| compound | symmetry | theory | result | experimental value |
|---|---|---|---|---|
| cubic Tl<sub>2</sub>ZnVF<sub>6</sub> | Fm-3m | r2SCAN+U | site-projected magnetic moment of V 2.30 μB | - |
| orthorhombic LaY<sub>2</sub>Rh | Cmcm | DFT-r2SCAN | site-projected magnetic moment of La 0.07 μB; site-projected magnetic moment of Y 0.10 μB | - |
| orthorhombic Sc<sub>3</sub>Zr | Pmmn | DFT-r2SCAN | site-projected magnetic moment of Zr 0.38 μB | - |
| orthorhombic VNi<sub>5</sub>Ir<sub>6</sub> | Immm | DFT-r2SCAN | site-projected magnetic moment of V -0.05 μB | - |
| K3EuGe2O7 | P63/mmc | DFT-r2SCAN | site-projected magnetic moment of Eu 5.92 μB | - |
| BaSrCa2Pt | P4/mmm | DFT-r2SCAN | site-projected magnetic moment of Ba 0.18 μB; site-projected magnetic moment of Pt 0.09 μB | - |
| triclinic C<sub>10</sub>H<sub>26</sub>Cl<sub>2</sub>N<sub>6</sub>NiO<sub>8</sub> | P-1 | r2SCAN+rVV10 | site-projected magnetic moment of Ni 1.69 μB | - |
| monoclinic VNi<sub>2</sub>Ir<sub>2</sub> | C2/m | DFT-r2SCAN | site-projected magnetic moment of V -0.08 μB; site-projected magnetic moment of Ni 0.29 μB; site-projected magnetic moment of Ir 0.11 μB | - |
| hexagonal EuNi<sub>2</sub>Cu<sub>3</sub> | P6/mmm | DFT-r2SCAN | site-projected magnetic moment of Eu 6.62 μB; site-projected magnetic moment of Ni -0.13 μB | - |
| monoclinic CsPuGeSe<sub>3</sub> | P2<sub>1</sub>/m | r2SCAN+rVV10 | site-projected magnetic moment of Pu 4.80 μB | - |
| monoclinic Li<sub>2</sub>ScUS<sub>4</sub> | P2/m | DFT-r2SCAN | site-projected magnetic moment of Sc 0.12 μB; site-projected magnetic moment of U 2.36 μB | - |
| Rb6VP4 | P63mc | r2SCAN+rVV10 | site-projected magnetic moment of V -0.23 μB | - |
| monoclinic CsCoCrF<sub>6</sub> | C2/m | r2SCAN+U | site-projected magnetic moment of Co 2.63 μB | - |
| tetragonal La<sub>2</sub>MnSb<sub>4</sub> | P-4m2 | r2SCAN+rVV10 | site-projected magnetic moment of La 0.07 μB; site-projected magnetic moment of Mn 4.07 μB | - |
| tetragonal CoPt<sub>3</sub> | P4/mmm | DFT-r2SCAN | site-projected magnetic moment of Co 2.26 μB | CoPt3 (Pm-3m): ordered moment = 1.64 μB (for Co, polarized neutron diffraction) |
| orthorhombic V<sub>3</sub>MnRh<sub>4</sub> | Pmc2<sub>1</sub> | DFT-r2SCAN | site-projected magnetic moment of Mn 3.54 μB | - |